1. Rb2CuAuCl2Br4 [I4/mmm], S substituting for Br, 1 in 12: GGA-PBEsol net spin magnetization integrated over the cell 1 μB, maximum spin magnetic moment on a single atom 0.375 μB
2. CaTiIr2Ge [I-4m2]: HSE mean density of states in a window of roughly ±0.2 eV centred on E_F 0.470 states/eV per atom
3. ordered Ba0.25Sr0.5Ca0.25MgCoGa2 [I4/mmm]: HSE (remark: doubtful: it includes the strain energy of another functional's geometry) ΔE_f -0.16 eV atom⁻¹
4. TaIr [Pmma], (001) surface, 14.4 Å film: HSE electron work function 4.51 eV
5. ordered RhZn2Ge0.5Si0.5 [P-6m2]: r2SCAN+SOC mean density of states in a window of roughly ±0.4 eV centred on E_F 0.189 states/eV per atom
6. AgNi2AsO6 [R3]: r2SCAN+rVV10 theoretical largest energy gap near the Fermi level 0.284 eV, theoretical HOMO-LUMO gap 0.284 eV
7. FeVO4 [I-4m2]: HSE theoretical largest energy gap near the Fermi level 3.853 eV, theoretical HOMO-LUMO gap 3.853 eV, maximum spin magnetic moment on a single atom 3.936 μB; vs lab value: FeVO4 (P-1): ordered moment 4.51 μB (for Fe, the largest of three sites, along the ellipse's major axis, at 2 K, by neutron diffraction); FeVO4 (phase I, P-1): band gap 2.1 eV
8. ZnWF6 [R-3], neutral Zn vacancy, 32-atom cell, from the pure elements: r²SCAN (remark: doubtful) defect formation enthalpy ΔH_f -1.64 eV
9. H4CuBO4Cl [P4/n]: GGA-PBEsol maximum spin magnetic moment on a single atom 0.672 μB
10. InAl5Sb6 [Pm]: r²SCAN average distance d_avg from Sb to the 4 nearest atoms 2.704 Å
11. Ge2SnSi3C6 [P1]: HSE directional harmonic mean hole mass ⟨1/m_h*⟩⁻¹ 0.365 m0
12. InGa2Al3As6 [Pmm2], point defect V_{As} (q = 0) (next to 2 Ga and 2 In), 24-atom cell, from the pure elements: GGA-PBEsol defect formation enthalpy ΔH_f 2.43 eV
13. BaNiO3 [P63mc], point defect Mg_{Ni}, 1 in 6: HSE theoretical largest energy gap near the Fermi level 2.278 eV, theoretical HOMO-LUMO gap 0.470 eV, net spin magnetization integrated over the cell 2 μB, maximum spin magnetic moment on a single atom 0.250 μB
14. Y2ScAu [Imm2]: GGA-PBEsol atomic volume 24.8 Å^3/atom
15. TiPt2, (010) film, about 8 Å thick, with Pd for the outermost Pt: r²SCAN magnetization M 0.16 μB/atom
16. Hf5IrGa2 [Fmmm]: r²SCAN mean density of states in a window of roughly ±0.4 eV centred on E_F 0.947 states/eV per atom